Computed values

| Compound | Space group | Case | Functional | Remark | Result | measured |
|---|---|---|---|---|---|---|
| tetragonal MnFePd3Ni3 | P-4m2 | (001)-plane biaxial strain: +0.5% | PBEsol | - | strain perpendicular to the (001) plane -0.573 % | - |
| orthorhombic YCuOS | Pmm2 | (001)-plane biaxial strain: +2.4% | MACE-MPA-0 (machine-learned potential) | - | E_strained − E_unstrained 11.12 meV per atom; avg. in-plane stress (+ = tension) 4.307 GPa | - |
| MoTaTe4 | P-6m2 | - | rev-vdW-DF2 | - | calculated density 8.356 g/cm3; mean nearest-neighbour distance 2.768 Å; length of lattice vector a 3.606 Å; c-axis length 13.89 Å; mean distance d_avg of the 6 nearest atoms from the Ta site 2.792 Å | - |
| cubic PbSiO3 | Pm-3m | (111)-plane biaxial strain: +0.8% | PET-OMat-S (machine-learned potential) | - | cell volume per atom 11 Å3/atom | unstrained PbSiO3 (P2/c): volume 14.93 Å³/atom (diffraction) |
| hexagonal TiMoN2 | P6_3/mmc | (0001)-plane biaxial strain: -2% | PBE | - | frequency of the lowest Γ-point optical mode (negative values denote imaginary frequencies) 132.7 cm⁻¹ | - |
| hexagonal ThRh2 | P6_3/mmc | - | PBEsol | - | electronic DOS in a window of about ±0.2 eV centered on the Fermi energy 0.262 states/eV per atom | - |
| tetragonal CdHgTe2 | P-4m2 | pressure: 4 GPa | PBEsol | doubtful: the gap is so narrow that the bands may be crossed or inverted | calculated direct gap E_g,dir 0.081 eV | - |
| orthorhombic Pb3ZrTi2O9 | Pmm2 | uniaxial [100] strain of +0.75% | MACE-MPA-0 (machine-learned potential) | doubtful: it relaxed to a cell whose proportions differ from the given one's by over 8% | E_strained − E_unstrained 0.259 meV per atom; uniaxial stress (+ tensile, − compressive) 0.741 GPa | - |
| AlB3N4 | Pmm2 | at 2 GPa | PBE+D3(BJ) | - | calculated bandgap energy 2.3 eV | - |
| W4S3Se5 | P3m1 | +2% biaxial strain in the (0001) plane | PBE+D3(BJ) | - | strain perpendicular to the (0001) plane -0.700 % | - |
| monoclinic EuNi2Au4 | C2/c | - | PBE+U | - | length of lattice vector a 7.814 Å; b-axis lattice constant 7.740 Å; c-axis length 8.603 Å; ∠(a, c) of the conventional cell 103.3 degrees | - |
| tetragonal BiVO4 | P-4m2 | pressure: 5 GPa | PBE | - | length of lattice vector a 3.439 Å; c-axis length 5.975 Å; calculated density 7.610 g/cm3; mean nearest-neighbour distance 2.040 Å; shortest Bi nearest-neighbour distance 2.204 Å; longest Bi bond length in the first coordination shell 2.204 Å | BiVO4 (pucherite, Pbcn) at ambient pressure: density 6.63 g/cm³ (calculated from unit cell, X-ray) |